compound; symmetry; method; result; measured
HNa; Fm-3m, no. 225; r2SCAN meta-GGA; average volume per atom 14 A^3/atom; volume = 14.53 Å³/atom (diffraction)
scheelite O4PY; -; r2SCAN meta-GGA; ion-clamped dielectric constant (r²SCAN) 3.40; -
Ba2K2OTe2; I4/mmm, no. 139; r2SCAN meta-GGA; average volume per atom 34 A^3/atom; -
ThSbTe; I4/mmm; r2SCAN meta-GGA; r2SCAN square-wire resistivity ρ (w = 8 nm, T = 300 K) 47.2 micro-ohm cm; -